r2SCAN run on cubic perovskite SrRuO3, at a pressure of 2.5 GPa (remark: doubtful) finished: volume = 12 Å³/atom; vs observed: SrRuO3 (Pnma) at ambient pressure: volume = 12.08 Å³/atom (diffraction)
r2SCAN+D3(BJ) run on LiSr3TaO6 (R-3c) finished: volume = 14 Å³/atom
MACE-MPA-0 (machine-learned potential) run on Ta2Nb2C3Si (R3m), uniaxial strain ∥ [0001]: +0.75% finished: volume = 13 Å³/atom
PET-OMAD-S (machine-learned potential) run on Ni3Au2Cd3 (Pmmm) finished: volume = 15 Å³/atom
PBE run on Ga5P2As3 (I-4m2), -0.8% biaxial strain in the (001) plane finished: volume = 23 Å³/atom
PBEsol run on ScMn4Al8 (I4/mmm), uniaxial strain ∥ [100]: +1% finished: volume = 14 Å³/atom; vs observed: unstrained ScMn4Al8 (I4/mmm): volume = 14.99 Å³/atom (diffraction)
MACE-MPA-0 (machine-learned potential) run on monoclinic Na2CO3 finished: volume = 12 Å³/atom; vs observed: volume = 11.56 Å³/atom (295 K, diffraction)
PBEsol run on In2GaAs3 (I-4m2) finished: volume = 26 Å³/atom
r2SCAN run on IrNiGeSi (Pmc21), uniaxial strain ∥ [001]: +2.4% finished: volume = 14 Å³/atom
PET-OMat-S (machine-learned potential) run on MnFePtNi (Pmm2) finished: volume = 13 Å³/atom
PBE run on InAlAsSb (Pmm2) finished: volume = 30 Å³/atom
PBEsol run on Tl3CeF6 (Fm-3m) finished: volume = 23 Å³/atom
PBE run on SiSn (P3m1) finished: volume = 28 Å³/atom
LDA run on HgZnS2 (P3m1), at 4 GPa finished: volume = 21 Å³/atom
PBEsol run on K3GaF6 (Fm-3m) finished: volume = 17 Å³/atom; vs observed: volume = 16.26 Å³/atom (diffraction)
rev-vdW-DF2 run on PbSi5C5Sn (P3m1) finished: volume = 14 Å³/atom
PBEsol run on B33 CuZr, (100) plane strained biaxially by -1.5% finished: volume = 17 Å³/atom
PBE run on Hf3ZrO8 (P-42m), (001) plane strained biaxially by +2.4% finished: volume = 12 Å³/atom
EAM (force field) run on Ni3Fe (R-3m) finished: volume = 11 Å³/atom; vs observed: Ni3Fe (Pm-3m): volume = 11.14 Å³/atom (diffraction)
r2SCAN run on cubic CsPbBr3, at a pressure of 2 GPa finished: volume = 39 Å³/atom; vs observed: CsPbBr3 (Pm-3m) at ambient pressure: volume = 40.45 Å³/atom (diffraction)
PET-OMat-S (machine-learned potential) run on cubic perovskite CaMoO3 (Pm-3m), at a pressure of 2 GPa finished: volume = 13 Å³/atom; vs observed: CaMoO3 (Pnma) at ambient pressure: volume = 11.84 Å³/atom (diffraction)
PET-OMat-S (machine-learned potential) run on V3Pb (P63/mmc) finished: volume = 16 Å³/atom; vs observed: V3Pb (Pm-3n): volume = 15.04 Å³/atom (diffraction)
SevenNet-l3i5 (machine-learned potential) run on Mg2SiGeO6 (Cm) finished: volume = 11 Å³/atom
vdW-DF-cx run on LaYAl2Se6 (R32) finished: volume = 23 Å³/atom